Formula & Space group & Case & Method & Remark & Result & observed \\
\hline
Hf$_5$GaSn$_3$ & P6$_3$/mcm & Ti incorporated on the Hf sublattice (Ti$_\text{Hf}$) (8-fold site), 1 in 20 & r2SCAN+SOC & - & density of states N(E) averaged over approximately E$_F$ ± 0.4 eV 0.525 states/eV per atom & - \\
VMo3N4 & P-3m1 & Mn substituting for V, 1 in 4 & PET-OMat-S (machine-learned potential) & - & substitutional energy 1.64 eV & - \\
Ge$_3$Si$_{11}$ & R3m & neutral missing Ge atom (V$_\text{Ge}$) (next to 3 Ge and 1 Si), 42-atom cell & PBEsol & - & mean radial displacement of the defect's first coordination shell (positive outward) -0.536 Å; maximum atomic displacement in the host lattice 1.891 Å & - \\
YScAl$_2$O$_6$ & R3 & - & LDA & - & elastic stiffness c44 91.18 GPa; largest normal-mode wavenumber at the simulation cell's Brillouin-zone center 735.3 1/cm; energy relative to the composition-weighted average of YAl$_3$O$_6$ and YSc$_3$O$_6$ in their R3 forms 65.45 meV atom⁻¹; Poisson's ratio (Hill) 0.294; longitudinal wave velocity of the polycrystalline aggregate 8.393 km s⁻¹; isotropic aggregate V$_S$ 4.535 km s⁻¹ & - \\
Hf2CN & Pmmn & (010) surface, 6.8 Å film & MACE-MPA-0 (machine-learned potential) & - & E$_{surf}$ 1.80 J/m² & - \\
MoSeTe & P$\bar{6}$m2 & Sb incorporated on the Te sublattice (Sb$_\text{Te}$), 1 in 8 & rev-vdW-DF2 & - & substitutional energy 0.99 eV & - \\
SiSe$_2$ & I$\bar{4}$2d & - & AM05 & - & theoretical band gap E$_g$ 2.41 eV & SiSe2 (phase not stated): band gap 2.4 eV \\
Si5C2Ge3 & I-4m2 & (100) surface, 3.6 Å film & r2SCAN & - & CBM depth below vacuum 4.40 eV & - \\
SnGe3Se2Te2 & P1 & neutral Te vacancy (next to 5 Ge and 1 Sn), 32-atom cell & PBEsol & - & theoretical energy separation between the highest filled and lowest empty states 0.000 eV & - \\
wurtzite SiC & - & neutral missing C atom (V$_\text{C}$), 36-atom cell, C-rich & PBE+D3(BJ) & doubtful: it includes the strain energy of another functional's geometry & E$_{form}$ 4.89 eV & - \\
ordered PbS$_{0.5}$Se$_{0.5}$ & R$\bar{3}$m & (11$\bar{2}$0)-oriented surface, 4.3 Å film & PBE & - & CBM depth below vacuum 3.14 eV & - \\
ordered Bi$_2$Te$_{2.5}$S$_{0.5}$ & - & isolated sheet & PET-MAD-S 1.6+D3(BJ) (machine-learned potential) & - & E$_{form}$ -0.24 eV atom⁻¹ & - \\
ordered AlAs$_{0.8}$Sb$_{0.2}$ & I$\bar{4}$m2 & - & PBEsol & - & unit cell dimension a 4.091 Å; unit cell dimension c 28.82 Å & - \\
scheelite CaWO$_4$ & - & (001)-oriented surface, 5.8 Å film & PBE & - & average nearest-neighbor distance 1.892 Å; height difference between the highest and lowest nuclei in the film 4.732 Å; shortest interatomic distance 1.779 Å & - \\
Si4GeC3 & P-43m & H substituting for C, 16.7% H & PBEsol & - & density of states N(E) averaged over approximately E$_F$ ± 0.4 eV 0.129 states/eV per atom & - \\
GeSi3 & P2/m & (001) surface, 6.7 Å film, hydrogen-capped & PBE0@PBE & - & VBM depth below vacuum 5.33 eV & - \\
rock-salt PbTe & - & - & rev-vdW-DF2 & - & B$_0$ 40 GPa & bulk modulus 42.6 GPa (single crystal, 200 K, from single-crystal elastic constants) \\
TaWS$_3$Se & P3m1 & - & LDA & - & density of states N(E) averaged over approximately E$_F$ ± 0.4 eV 0.357 states/eV per atom & - \\
Li$_2$Sr$_6$SbAsO$_{12}$ & R$\bar{3}$ & - & PBE & doubtful: it includes the strain energy of another functional's geometry & energy relative to the composition-weighted average of LiSr$_3$SbO$_6$ and LiSr$_3$AsO$_6$ in their R$\bar{3}$c forms 1.652 meV atom⁻¹ & - \\
LaYNb$_2$O$_8$ & C2 & Re incorporated on the Nb sublattice (Re$_\text{Nb}$) (site 2 of 2), 1 in 4 & PBE & - & theoretical width of the largest electronic gap close to E$_F$ 2.092 eV; theoretical energy separation between the highest filled and lowest empty states 0.599 eV & - \\
ordered Sn$_{0.5}$Si$_{0.5}$O$_2$ & Cmmm & (010)-oriented surface, 9.7 Å film & LAK & - & VBM depth below vacuum 7.29 eV & - \\
Fe6SnGe2Si3 & P3m1 & - & WC & doubtful: it includes the strain energy of another functional's geometry & energy relative to the composition-weighted average of Fe$_2$GeSi and Fe$_2$SnSi in their P$\bar{6}$m2 forms 3.147 meV atom⁻¹ & - \\
β-GaSe & P6$_3$/mmc & - & LDA & - & volume 24.1 Å^3/atom & volume 24.24 Å³/atom (diffraction) \\
hcp Ni & - & (0001)-oriented surface, 10.0 Å film & PBEsol & - & work function φ 5.23 eV & Ni (Fm-3m): work function 5.35 eV \\